With r²SCAN, we obtain for IrLi (space group P-6m2) a volume of 13.2 Å^3/atom. As measured, it has a volume of 13.36 Å³/atom (diffraction). With r²SCAN, we obtain for LiBaIn3 (space group I-4m2) a volume of 28.9 Å^3/atom. Calculations on LaNi (space group Cmcm) with r²SCAN yield a volume of 22.7 Å^3/atom. Calculations on BaSrTh2N4 (space group P-6m2) with r2SCAN+rVV10 yield a volume of 18.8 Å^3/atom. With r2SCAN+rVV10, we obtain for Rb2KSbCl6 (space group No. 225) a volume of 33.7 Å^3/atom. With rev-vdW-DF2, we obtain for rocksalt NaH a volume of 13.9 Å^3/atom. Measurements on it find a volume of 14.53 Å³/atom (diffraction). With r²SCAN, we obtain for AlB$_{3}$ (space group R-3m) a volume of 9.0 Å^3/atom. Calculations on TlAuNa$_{4}$ (space group Fmmm) with r²SCAN yield a volume of 26.3 Å^3/atom. With r²SCAN, we obtain for BaSmNi2O6 (space group No. 123) a volume of 11.2 Å^3/atom. Calculations on Ta2ReTe2 (space group I4/mmm) with r2SCAN+rVV10 yield a volume of 21.8 Å^3/atom. With r2SCAN+rVV10, we obtain for BaLa7Bi8 (space group R-3m) a volume of 37.3 Å^3/atom. Calculations on Li6Ba2Cd (space group P4/mmm) with r²SCAN yield a volume of 30.4 Å^3/atom. With HSE06+D3, we obtain for SnSi4 (space group Pnma) a volume of 21.9 Å^3/atom. With r2SCAN+rVV10, we obtain for GaNaGeSe$_{4}$ (space group I-4) a volume of 27.1 Å^3/atom. Calculations on In$_{4}$Hf$_{3}$ (space group P4/mbm) with r²SCAN yield a volume of 23.2 Å^3/atom. Calculations on PbPdLa (space group P-62m) with r²SCAN yield a volume of 25.0 Å^3/atom. With r²SCAN, we obtain for LaLi$_{3}$SbP (space group P2/m) a volume of 20.5 Å^3/atom. With r2SCAN+rVV10, we obtain for TiCs$_{2}$O$_{2}$F$_{2}$ (space group Fmm2) a volume of 18.0 Å^3/atom. With r²SCAN, we obtain for ZnMgNBr (space group Cmcm) a volume of 18.1 Å^3/atom. With r2SCAN+rVV10, we obtain for Pb$_{9}$Mo$_{2}$S$_{4}$ (space group P-3m1) a volume of 25.2 Å^3/atom. Calculations on AtO$_{3}$H (space group P2$_{1}$2$_{1}$2$_{1}$) with r2SCAN+D4 yield a volume of 12.2 Å^3/atom. Calculations on Bi$_{2}$Sb$_{2}$Te$_{3}$ (space group R-3m) with r²SCAN yield a volume of 34.5 Å^3/atom. Calculations on Al$_{3}$CuLi$_{2}$ (space group P6$_{3}$/mmc) with r²SCAN yield a volume of 16.2 Å^3/atom. With r²SCAN, we obtain for K2Cd2SnSb (space group P-6m2) a volume of 35.2 Å^3/atom.